- barium yttrium indium selenide (Ba2YInSe5) in P-1: r2SCAN+rVV10 volume per atom 30.2 Å^3/atom [measured: Ba2YInSe5 (Cmc21): volume 29.37 Å³/atom (153 K, diffraction)]